{"compound": "Mg5Al6O14", "space_group": "P-1", "method": "r²SCAN", "volume [Å³/atom]": 9.4}
{"compound": "ScGa2O4", "space_group": "C2/m", "method": "HSE06", "volume [Å³/atom]": 14.2}
{"compound": "Zr4N5", "space_group": "I4/m", "method": "r²SCAN", "volume [Å³/atom]": 13.1}
{"compound": "Mn2NTe", "space_group": "P4/nmm", "method": "r²SCAN", "volume [Å³/atom]": 18.8}
{"compound": "TlPb2BiAsF5", "space_group": "P3m1", "method": "rev-vdW-DF2", "volume [Å³/atom]": 22.0}
{"compound": "YScZrB6", "space_group": "P6mm", "method": "r²SCAN", "volume [Å³/atom]": 10.8}
{"compound": "CuAgSi", "space_group": "P6_3/mmc", "method": "r²SCAN", "volume [Å³/atom]": 14.7}
{"compound": "BaZnSb2", "space_group": "I4/mmm", "method": "r2SCAN+rVV10", "volume [Å³/atom]": 29.7}
{"compound": "GaHSe", "space_group": "P42/mmc", "method": "r²SCAN", "volume [Å³/atom]": 15.9}
{"compound": "NaAu", "space_group": "Fm-3m", "method": "r²SCAN", "volume [Å³/atom]": 25.9}
{"compound": "BaOsIrB2", "space_group": "Fdd2", "method": "r²SCAN", "volume [Å³/atom]": 16.1}
{"compound": "CuZnGe3P5", "space_group": "P1", "method": "r2SCAN+rVV10", "volume [Å³/atom]": 19.2}
{"compound": "CuBeF4", "space_group": "P21/c", "method": "r2SCAN+U+rVV10", "volume [Å³/atom]": 11.1}
{"compound": "SrGa2O4", "space_group": "Pnma", "method": "r²SCAN", "volume [Å³/atom]": 11.0, "measured": "SrGa2O4 (P21/c): volume = 14.42 Å³/atom (diffraction)"}
{"compound": "Ti4Os3", "space_group": "I4/mmm", "method": "r²SCAN", "volume [Å³/atom]": 14.9}
{"compound": "V2Mo2Fe2Si5", "space_group": "Ibam", "method": "r²SCAN", "volume [Å³/atom]": 12.7}